| Formula | Symmetry | Method | Cell volume per atom [Å³ per atom] | experiment |
|---|---|---|---|---|
| Bi2S5 | P21 | r²SCAN+rVV10 | 25.8 | - |
| SnPd3O5 | Pmmm | r²SCAN+rVV10 | 12.8 | - |
| CoThCl6 | Pnna | r²SCAN+U+rVV10 | 30.8 | - |
| In2WN4 | Fd-3m | DFT-r2SCAN | 12.8 | - |
| IrMn2 | P4/mmm | DFT-r2SCAN | 13.9 | - |
| CaBr2F8 | P4/mcc | r²SCAN+rVV10 | 16.7 | - |
| LaKTe2 | R-3m | SCAN | 39.0 | volume = 38.36 Å³/atom (diffraction) |
| CoBaN | Pbcm | DFT-r2SCAN | 20.6 | - |
| Ta2Ni5Ir2Se | I4/mmm | r²SCAN+rVV10 | 14.0 | - |
| Os2Al2SrBa3O12 | Pn-3m | DFT-r2SCAN | 12.2 | - |
| Y2CuTe4 | Fd-3m | DFT-r2SCAN | 32.2 | - |
| TaAg2XeF11 | C2/c | DFT-r2SCAN | 16.4 | - |
| Sc2MgTe4 | C2/m | r²SCAN+rVV10 | 28.7 | - |
| VAl2MnS5 | Pm | DFT-r2SCAN | 19.8 | - |
| Nb2S3 | P21/m | r²SCAN+rVV10 | 17.9 | - |
| Cu9Si12CO32F6 | P-1 | r²SCAN+U+rVV10 | 11.8 | - |